We ran rev-vdW-DF2 on ordered GaSe$_{0.625}$S$_{0.375}$ [P3m1, trigonal] (under biaxial strain of +2% in the (0001) plane) and found that its E$_{strained}$ − E$_{unstrained}$ is 6.032 meV per atom and its mean in-plane stress σ$_∥$ (positive = tensile) is 2.121 GPa.

We ran optB88-vdW on URhAl [P$\bar{6}$2m, hexagonal] (+2.25% [0001] uniaxial strain) and found that its computed bandgap is 0.00 eV. Experimentally, unstrained URhAl (P-62m) has a band gap of 0 eV (a metal, no gap).